Computed values

Compound & Space group & System & Functional & Remark & Result & experiment \\
\hline
MgIn2SnO6 & No. 146 & - & DFT (r2SCAN) & - & electron effective mass m* 0.24 m_e & - \\
TaCoAl2 & P4/mmm & (110) surface, 10.0 Å film & DFT (LDA) & doubtful: it includes the strain energy of another functional's geometry & surface energy γ 2.7 J m⁻² & - \\
TiAu4 & C2/m & Cr substituting for Ti, 1 in 6 & DFT (PBEsol) & - & density of states N(E) averaged over approximately EF ± 0.4 eV 0.507 states/eV per atom; spin polarisation of the electronic states near the Fermi level 19.83 %; total spin magnetic moment of the cell 4.001 μ_B; largest local magnetic moment (spin contribution) 3.618 μ_B & - \\
CaHgO2 (11-20) & No. 194 & 8.9 Å thick layer & hybrid DFT (HSE06) & - & surface energy γ 0.6 J m⁻² & - \\
ordered MnAl1.5Ga1.5 & No. 21 & - & DFT (r2SCAN) & - & cell volume per atom 15 Å^3/atom & - \\
CoCu2Al2 & No. 107 & substitutional Ni on the Co site (Ni_Co), 1 out of 5 & PET-OMat-S (machine-learned potential) & - & substitution energy E_sub -0.4 eV & - \\
chalcopyrite BeGeN2 & - & - & DFT (PBEsol) & without LO-TO splitting & highest optical phonon frequency at Γ 761 1/cm & - \\
LaAgZn2 (110) & No. 225 & 7.2 Å thick layer & HISS & - & work function φ 3.3 eV & - \\
ordered SnS0.2Te0.8 (11-20) & No. 166 & 8.8 Å thick layer & DFT (LDA) & - & ionization potential (IP) 4.8 eV & - \\
Ga2BP3 & No. 8 & - & DFT (PBEsol) & - & calculated VBM–CBM gap 0.7 eV & - \\
Fe5Co6Al & - & slab model of the (001) surface, around 12 Å thick, {110} surface in the parent cubic setting & DFT (r2SCAN) & - & work function φ 5.0 eV & - \\
HgZn2S2Se & No. 160 & - & r2SCAN+D3(BJ) & - & ΔHf -0.7 eV per atom & - \\
Au2ZnAl2 (010) & No. 59 & 10.8 Å thick layer & r2SCAN+rVV10+SOC & - & calculated VBM–CBM gap 0.0 eV & - \\
ordered Cd0.5Hg0.5S (10-10) & No. 166 & 4.7 Å thick layer & hybrid DFT (HSE06) & - & work function φ 5.3 eV & - \\
BeZnSeTe & Pmm2 & neutral Be-on-Te antisite, 32-atom cell & PBEsol0 & - & calculated max. energy gap near EF 2.345 eV; calculated energy separation between the highest filled and lowest empty states 2.345 eV & - \\
Sc2HfP2 & P4/mbm & (101) surface, 12.7 Å film & DFT (r2SCAN) & - & average nearest-neighbor distance 2.606 Å; slab thickness between the outermost nuclei 12.26 Å; minimum distance between any two atoms 2.497 Å & - \\
TaRhAl2 & P4/mmm & Ti substituting for Ta, 1 in 8 & vdW-DF2 & doubtful: it includes the strain energy of another functional's geometry & substitution energy E_sub -0.4 eV & - \\
BaIn (010) & No. 63 & 6.2 Å thick layer & DFT (PBEsol) & - & work function φ 2.1 eV & - \\
stannite Cu2CdGeS4 (100) & - & 5.5 Å thick layer & DFT (LDA) & doubtful: it includes the strain energy of another functional's geometry & surface energy γ 1.0 J m⁻² & - \\
PbSe & No. 194 & - & r2SCAN+rVV10 & - & cell volume per atom 29 Å^3/atom & PbSe (Fm-3m): volume = 28.71 Å³/atom (diffraction) \\
TaOsSb (110) & No. 216 & 6.5 Å thick layer & r2SCAN+SOC & doubtful: it includes the strain energy of another functional's geometry & surface energy γ 2.2 J m⁻² & - \\
Ba3Ge4 & Immm & (100) surface, 10.6 Å film & HISS & - & work function φ 2.6 eV & - \\
RuIr (001) & No. 51 & 4.7 Å thick layer & r2SCAN+rVV10 & doubtful: it includes the strain energy of another functional's geometry & surface energy γ 3.1 J m⁻² & - \\
SrTl3 (111) & No. 221 & 16.9 Å thick layer & DFT (LDA) & doubtful: it includes the strain energy of another functional's geometry & surface energy γ 0.5 J m⁻² & - \\